First-principles data

ZrWN (space group P3m1) by r2SCAN => (ρλ)_avg over directions 13.12 10⁻¹⁶ Ω m², in-plane ρλ product 13.63 10⁻¹⁶ Ω m², c-axis resistivity scaling figure of merit (ρ_0λ) 12.20 10⁻¹⁶ Ω m², ν_VRH 0.287, polycrystalline longitudinal sound velocity 5.960 km s⁻¹, v_t (polycrystal) 3.257 km s⁻¹
face-centered cubic Ag by PBEsol => near-Fermi-level density of states (DOS, window half-width ≈ 0.4 eV) 0.292 states/eV per atom, Voigt–Reuss–Hill shear modulus 35.11 GPa, Young's modulus (Voigt–Reuss–Hill average) 95.84 GPa, C11 143.4 GPa, C12 105.7 GPa, C44 53.09 GPa; vs expt.: shear modulus 29 GPa (polycrystal, cast block, average over directions, torsion), Young's modulus 80 GPa (fcc), C11 124 GPa (single crystal, 300 K), C12 89.7 GPa (fcc, single crystal, 298 K), C44 46 GPa (fcc, single crystal)
rocksalt BP by r2SCAN => density ρ 3.450 g/cm³, avg. NN distance r_NN 2.158 Å, lattice parameter a 4.317 Å, minimum distance from B to any other atom 2.158 Å; vs expt.: BP (cubic, F-43m): density 2.97 g/cm³ (theoretical density)
CdZnS2 (space group P-4m2), (001) plane strained biaxially by -2.4% by RPBE (remark: without LO-TO splitting) => highest-frequency Γ mode without LO–TO splitting 292 cm^-1
LiPd (space group P-6m2) by PBE (remark: without LO-TO splitting) => highest-frequency Γ mode without LO–TO splitting 388 cm^-1
Al3NAs2 (space group I-4m2) by PBEsol (remark: without LO-TO splitting) => highest-frequency Γ mode without LO–TO splitting 486 cm^-1
zinc-blende GaP (space group F-43m), -0.8% biaxial strain in the (001) plane by PBE => volume 20.7 Å3/atom; vs expt.: unstrained GaP (F-43m): volume 20.24 Å³/atom (diffraction)
hexagonal Na3Sb by PBEsol => density ρ 2.746 g/cm³, avg. NN distance r_NN 3.104 Å, lattice parameter a 5.311 Å, c-axis length 9.444 Å, average distance from the Na site to its first coordination shell 3.372 Å; vs expt.: density 2.67 g/cm³ (hexagonal, calculated from crystal structure), a = 5.366, c = 9.515 Å (hexagonal)
rock-salt SrO (space group Fm-3m), +0.5% biaxial strain in the (111) plane by GLLB-SC => effective mass of electrons 0.58 m_e; vs expt.: unstrained SrO (Fm-3m): electron mass 0.77 m_e (polaron, Hall mobility)
rock-salt SrS (space group Fm-3m), +2.4% biaxial strain in the (001) plane by GW (G0W0@LDA) => calculated E_g^dir 4.619 eV; vs expt.: unstrained SrS (NaCl structure, Fm-3m): smallest direct gap 4.83 eV (2 K, at X)
fluorite-type SrCl2 (space group Fm-3m), (110) plane strained biaxially by -1% by PBEsol => calculated band gap 5.22 eV; vs expt.: unstrained SrCl2 (Fm-3m): band gap 7.5 eV (Cl K and L2)
tetragonal PbTiO3 (space group P4mm), at 15 GPa by PBEsol => hole effective mass m_h* harmonically averaged over directions 0.393 m_e
hexagonal diamond Si (space group P63/mmc), at 8 GPa by HSE06 => calculated E_g^dir 1.941 eV; vs expt.: Si (Fd-3m) at ambient pressure: smallest direct gap 3.37 eV (0 K, at Gamma point)
Be (space group P6_3/mmc), (10-10) plane strained biaxially by +0.75% by PBEsol => dimensionless electron–phonon coupling λ_el-ph 0.170, average distance an electron travels between collisions at 300 K 59.66 nm; vs expt.: unstrained Be (P63/mmc): electron–phonon coupling constant 0.23 (by McMillan's formula)
TiAl3-type TaNi3 by SevenNet-l3i5 (machine-learned potential) => volume 12.4 Å3/atom; vs expt.: volume 12.26 Å³/atom (diffraction)
B2 RhAl (space group Pm-3m) by PBE => volume 13.5 Å3/atom